Formula, Symmetry, Method, ΔE_f [eV per atom], experimental value
BaBOF3, P21/c, r2SCAN, -3.57, -
GaTcV, I4mm, r2SCAN, -0.40, -
HfSiSe (hafnium silicon selenide), P4/nmm, r2SCAN, -1.11, -
pyrochlore Ir2Ca2O7, -, r2SCAN, -1.79, -
alpha-tin monosulfide, Pnma, r²SCAN+rVV10, -0.52, formation enthalpy -100 kJ/mol
Ga3CuP2Se2, C2, r2SCAN, -0.53, -
Ga2Ir3Nd, P6/mmm, r2SCAN, -0.73, -
V8MgO20, Pm, r²SCAN+rVV10, -2.56, -
SiNCl, Pca21, r2SCAN, -1.37, -
AuSrBaN, Cmcm, r2SCAN, -0.75, -
RhSbS, P213, r²SCAN+rVV10, -0.69, -
AlGaSeS2, Cmc21, HSE06+D3, -0.98, -